formula, symmetry, system, method, remark, result, experiment
hafnium niobium vanadium nitride (HfNb2V3N6), No. 156, +2% uniaxial strain along [11-20], GGA-PBEsol, -, density of states within about 0.4 eV of the Fermi level 0.412 states/eV per atom, -
rhombohedral GeTe, -, -, PET-MAD-S 1.6 (machine-learned potential), -, volume 27.8 Å³ per atom, GeTe (Fm-3m): volume = 26.81 Å³/atom (diffraction)
ZrSnSe4, -, sheet, GGA-PBEsol, without LO-TO splitting, highest zone-center phonon 242 cm⁻¹, -
AgSnF6, P-1, -, PW91, doubtful: it includes the strain energy of another functional's geometry, formation energy -1.94 eV per atom, -
rock-salt NaF, Fm-3m, -, GLLB-SC, -, electron effective mass 0.66 electron masses, -
AsSbSTe2, -, "sheet, +2% biaxial strain in its plane", PBE0@PBE, -, electron affinity 4.14 eV, -
rubidium potassium copper oxide (Rb3K3Cu2O2), No. 115, -, AM05, -, formation energy -0.34 eV per atom, -
lithium silver niobium oxide (Li2AgNbO4), No. 187, at 8 GPa, GGA-PBE, -, volume 12.0 Å³ per atom, -
Li2PbZrSe4, Pmm2, -, GGA-PBEsol, -, volume 22.9 Å³ per atom, -
Zn3S2Te, No. 156, -1% biaxial strain in the (0001) plane, DFT-LDA, -, volume 21.0 Å³ per atom, -
In2VPO8, No. 38, +2.4% biaxial strain in the (001) plane, HSEsol, -, theoretical smallest direct gap 4.505 eV, -
NbFeCo3Cu3 intermetallic, No. 115, -2.4% uniaxial strain along [001], PET-OMat-S (machine-learned potential), -, "energy relative to the unstrained cell 2.543 meV/atom; uniaxial stress, positive in tension -2.767 GPa", -
yttrium scandium nitride (YScN2), No. 123, -, vdW-DF2, doubtful: the gap is so narrow that the bands may be inverted, electron effective mass 0.24 electron masses, -
lead hafnium selenide (PbHf3Se8), No. 65, -, PET-OMat-S (machine-learned potential), -, volume 28.0 Å³ per atom, -
magnesium cadmium zinc sulfide (MgCdZnS3), No. 156, -, GGA-PBE, -, bulk modulus 58 GPa, -
Nb2VN3, P-6m2, +2.4% biaxial strain in the (0001) plane, GGA-PBEsol, -, "density of states within about 0.4 eV of the Fermi level 0.242 states/eV per atom; energy relative to the unstrained cell 25.40 meV/atom; mean in-plane stress, positive in tension 16.63 GPa", -
Pt3In3Sn2 intermetallic, No. 25, "+1% biaxial strain in the (100) plane, other dimensions held", GGA-PBE, "doubtful: the k-mesh, or the interpolation on it, may be too coarse", "energy relative to the unstrained cell 1.747 meV/atom; mean in-plane stress, positive in tension 1.556 GPa", -
NiTeSe, No. 156, +1% uniaxial strain along [0001], GGA-PBEsol, -, mean transverse strain -0.197 %, -
wurtzite MgSe, P63mc, -, HSEsol, -, theoretical smallest direct gap 3.526 eV, "MgSe (zincblende, F-43m): band gap = 4.0 eV"
WMoS3Se, No. 156, "-4.5% uniaxial strain along [0001], other dimensions held", PBE+D3(BJ), -, mean distance to the nearest neighbour 2.419 Å; shortest distance from S to its first shell of neighbours 2.399 Å; longest distance from S to its first shell of neighbours 2.400 Å, -
MgGa2GeN4, No. 82, +1.5% biaxial strain in the (001) plane, GGA-PBE, -, "energy relative to the unstrained cell 3.322 meV/atom; mean in-plane stress, positive in tension 2.951 GPa", -
copper zinc sulfide (CuZnS2), No. 12, -, PET-OMat-S (machine-learned potential), -, bulk modulus 63 GPa, -
MnBi2Se4, C2/m, "-1.5% biaxial strain in the (001) plane, other dimensions held", r2SCAN meta-GGA, -, magnetic moment 0.71 μB per atom, -
Fe2IrNi5 intermetallic, No. 139, at 4 GPa, GGA-PBE, -, theoretical band gap 0.00 eV, -
In4PBiSb2, No. 25, -, PET-OMat-S (machine-learned potential), -, bulk modulus 39 GPa, -
ordered W0.5Mo0.5S2, -, sheet, Stillinger-Weber (force field), without LO-TO splitting, highest zone-center phonon 498 cm⁻¹, -
Al3B5As8, No. 6, at 6 GPa, PBE+D3(BJ), -, lattice constant a 6.006 Å; lattice constant b 3.223 Å; lattice constant c 12.56 Å; density 5.043 g/cm³; mean distance to the nearest neighbour 2.045 Å; shortest distance from As to its first shell of neighbours 1.986 Å, -
tungsten molybdenum oxide (W2MoO9), No. 65, -, PET-OMAD-S (machine-learned potential), without LO-TO splitting, highest zone-center phonon 947 cm⁻¹, -
bismuth indium gallium selenide (BiIn2GaSe6), No. 146, -, GGA-PBE, -, theoretical band gap 0.68 eV, -
fluorite-type BaF2, -, -, GW (G0W0@PBE), -, theoretical smallest direct gap 9.586 eV, smallest direct gap = 11.0 eV (far-UV reflectance)
CdTiAs2, R3m, -, HSE06 hybrid DFT, -, theoretical smallest direct gap 1.347 eV, -
strontium aluminum arsenide (Sr3AlAs3), No. 64, -1.5% uniaxial strain along [100], r2SCAN meta-GGA, -, longest distance from Sr to its first shell of neighbours 3.619 Å; mean transverse strain 0.355 %, -